First-principles data

DFT-r2SCAN predicts that gamma-Nb4N3 has an electronic density of states near the Fermi level (within about 0.2 eV) of 0.364 states/eV per atom.
DFT-PBEsol gives tetragonal Mg3Zn2Sn [P4/mmm] an E_form of -0.1 eV per atom.
DFT-HSE06 gives tetragonal TaVSi2As2 [P4mm] a C33 of 381.0 GPa, a C44 of 97.31 GPa, a VRH Poisson's ratio of 0.217, a polycrystalline longitudinal sound velocity of 6.397 km/s, a shear sound speed (polycrystalline) of 3.847 km/s and a Debye temperature from elastic constants of 514.1 K.
WC gives tetragonal ZnPdCu2 [P4/mmm] an atomic volume of 13 Å^3/atom.
DD-r²SCANH gives cubic ordered Mg0.25Zn0.75O [P-43m] (under an applied pressure of 6 GPa) a theoretical Eg^dir of 4.022 eV. Measurements on Mg0.25Zn0.75O (alloy, P63mc) find a band gap of 3.83 eV (film, optical absorption).
r²SCAN+D3(BJ) predicts that cubic Na2PdH6 [Fm-3m] (+2% uniaxial strain parallel to [001]) (remark: without LO-TO splitting) has a top zone-centre optical mode of 2011 cm⁻¹.
DFT (LDA) predicts that triclinic K2Bi2O5 [P1] has a conduction-band effective mass of 2.14 m₀.
PET-OMat-S+D3(BJ) (machine-learned potential) gives In3Al2P3As2 [R3m] a VRH shear modulus G of 33.41 GPa, a polycrystalline Young's modulus (Hill) of 86.04 GPa, a C11 of 117.3 GPa, a C12 of 45.06 GPa, a C13 of 37.58 GPa and a C33 of 132.8 GPa.
rev-vdW-DF2 gives monoclinic ZrW2S5Se [Cm] ((001) in-plane biaxial strain of +2.25%) an atomic volume of 21 Å^3/atom.
r²SCAN+D3(BJ)-ATM predicts that pyrochlore Lu2Hf2O7 has an E_form of -3.8 eV per atom.
DFT-HSE06 gives tetragonal CuIn2AsSe2 [I-4m2] ((001) in-plane biaxial strain of -1.5%) a theoretical Eg^dir of 0.569 eV, a strain energy per atom of 2.760 meV atom⁻¹ and a direction-averaged in-plane stress σip (positive for tension) of -1.143 GPa.
DFT-HSE06 predicts that MgSnF6 [P312] (remark: doubtful: it includes the strain energy of another functional's geometry) has an E_form of -3.0 eV per atom.
DFT-HSE06 predicts that CaGe2O5 [P-1] (-1% biaxial strain in the (100) plane) has an atomic volume of 11 Å^3/atom. In experiments on unstrained CaGe2O5 (P-1), the volume is 11.35 Å³/atom (diffraction).
DFT-r2SCAN predicts that cubic V2NbFe [Fm-3m] has an electronic density of states near the Fermi level (within about 0.2 eV) of 0.674 states/eV per atom and a mean magnitude of the group velocity on the Fermi surface of 4.064 10⁵ m/s.
PBEsol+DMFT predicts that orthorhombic TiIr [Cmmm] has a maximum PM-phase persistent d-shell moment of 0.097 Bohr magnetons, a maximum equal-time d-shell moment of 1.567 Bohr magnetons and a mass enhancement m*/m of 1.114.
DFT-PBEsol gives Ag2LiGaF6 [Fm-3m] (on the lattice of K2LiGaF6) a lowest Γ-point phonon frequency excluding acoustic modes (imaginary reported as negative) of -112.4 cm⁻¹, a direction-averaged optical dielectric constant of 2.915, a n∞ (orientational average) of 1.707 and a birefringence Δn (ne − no) of 0.000.
Stillinger-Weber (force field) gives monoclinic CdHgSTe [Cm] (under +2.4% shear between [010] and [001]) (remark: without LO-TO splitting) a top zone-centre optical mode of 344 cm⁻¹.
DFT-r2SCAN gives orthorhombic CaO2 [Immm] (under an applied pressure of 5 GPa) a maximum first-shell Ca–neighbour separation r_max of 2.381 Å and a volumetric strain of -4.340 %.
DFT (LDA) gives triclinic SnSi2P3 [P1] (remark: doubtful: it includes the strain energy of another functional's geometry) an alloy formation enthalpy from the R3m parent compounds SiP and SnP of 21.18 meV atom⁻¹.
PBEsol+D3(BJ) predicts that orthorhombic Al5Bi2AsSe3 [Pmm2] has an alloy formation enthalpy from the Pmm2 parent compounds Al5As3Se3 and Al5Bi3Se3 of 18.23 meV atom⁻¹.
DFT-PBEsol gives rhombohedral In3Al4P7 [R3m] a lowest Γ-point phonon frequency excluding acoustic modes (imaginary reported as negative) of 36.72 cm⁻¹, a direction-averaged optical dielectric constant of 9.303, an average lattice thermal conductivity at 300 K of 27.85 W/(m K), a lattice contribution to the thermal conductivity normal to the c axis at 300 K of 33.68 W/(m K), a κL,c(300 K) of 16.20 W/(m K) and a κl,avg (300 K, no isotope scattering) of 27.93 W/(m K).
HLE17 gives Mn2CoAl [F-43m] (-0.5% uniaxial strain along [001]) a total magnetic moment per atom of 2.1 μB/atom. Measurements on unstrained Mn2CoAl (F-43m) find a saturation moment per atom of 0.5 μB (polycrystal, 5 K, SQUID magnetometry).
DFT-r2SCAN gives tetragonal Be4CdS5 [I-4m2] an atomic volume of 16 Å^3/atom.
DFT-PBEsol gives KNa3O2 [P-4m2] a lowest Γ-point phonon frequency excluding acoustic modes (imaginary reported as negative) of 67.08 cm⁻¹, a direction-averaged optical dielectric constant of 3.296 and a n∞ (orientational average) of 1.815.
PBEsol+DMFT predicts that YRhIn2 [Cmcm] (-0.8% biaxial strain in the (100) plane) has a maximum PM-phase persistent d-shell moment of 0.000 Bohr magnetons, a maximum equal-time d-shell moment of 1.145 Bohr magnetons and a mass enhancement m*/m of 1.024.
DFT-HSE06 gives tetragonal ZnAl2SnAs4 [I-42m] a theoretical Eg^dir of 1.618 eV and an orientationally averaged effective hole mass (harmonic average) of 0.189 m₀.
DFT-PBEsol gives cubic Rb2MgCdF6 [Fm-3m] ((001) in-plane biaxial strain of +0.75%) a lowest Γ-point phonon frequency excluding acoustic modes (imaginary reported as negative) of 67.61 cm⁻¹, a direction-averaged optical dielectric constant of 2.343, a n∞ (orientational average) of 1.530 and a birefringence Δn (ne − no) of -0.001.
HSEsol predicts that tetragonal LaScS2 [P4/mmm] has a theoretical VBM–CBM gap of 0.0 eV.
MACE-MPA-0 (machine-learned potential) predicts that FeRhCoSi [F-43m] has an E_form of -0.4 eV per atom.
DFT-PBEsol predicts that rhombohedral Ga4BP4Sb [R3m] (under an applied pressure of 3 GPa) has an atomic volume of 19 Å^3/atom.
r²SCAN+D4 gives RbO2Cl [Cmcm] (-1% biaxial strain in the (001) plane) (remark: without LO-TO splitting) a top zone-centre optical mode of 831 cm⁻¹.
DFT (LDA) predicts that MgZn4Te2Se3 [P1] has a theoretical VBM–CBM gap of 1.2 eV.